## chalcopyrite AgAlS2, Na at the Al position, 10% Na
DFT (r2SCAN) results
calculated widest band gap in the vicinity of the Fermi level: 2.407 eV
calculated energy of the lowest unoccupied state relative to the highest occupied state: 0.000 eV
measured: undoped AgAlS2 (chalcopyrite, I-42d): band gap = 3.13 eV

## K2NiF6 [#225], neutral F vacancy, 36-atom cell
HISS results
calculated widest band gap in the vicinity of the Fermi level: 4.301 eV
calculated energy of the lowest unoccupied state relative to the highest occupied state: 4.301 eV
M_tot per cell: 1 Bohr magnetons
largest atomic spin magnetic moment: 0.842 Bohr magnetons

## wurtzite InN, Mn at the In position, 6.25% Mn
hybrid DFT (HSE06) results
remark: doubtful
calculated widest band gap in the vicinity of the Fermi level: 0.489 eV
measured: undoped InN (P63mc): band gap = 0.7 eV (photoluminescence)

## Ga3Al3N4P2 [#115], Se at the P position, 1 in 8
hybrid DFT (HSE06) results
remark: doubtful
calculated widest band gap in the vicinity of the Fermi level: 1.063 eV

## Pb3O4 [#55], Ir at the Pb position (site 1 of 2), 1 in 12
HISS results
remark: doubtful: the step to a band edge, which was taken from another method's bands, may not hold here
calculated widest band gap in the vicinity of the Fermi level: 1.643 eV
calculated energy of the lowest unoccupied state relative to the highest occupied state: 1.643 eV
measured: undoped Pb3O4 (P42/mbc): band gap = 2.1 eV (powder, optical)

## hexagonal LiMnBO3, Pb at the Li position, 1 in 6
BEEF-vdW results
remark: not the ground state; doubtful
calculated widest band gap in the vicinity of the Fermi level: 0.735 eV

## Mg2Zn5STe6 [#160]
r2SCAN+rVV10 results
calculated widest band gap in the vicinity of the Fermi level: 0.912 eV
calculated energy of the lowest unoccupied state relative to the highest occupied state: 0.912 eV

## KCuTe [#187]
HISS results
calculated widest band gap in the vicinity of the Fermi level: 1.926 eV
calculated energy of the lowest unoccupied state relative to the highest occupied state: 1.926 eV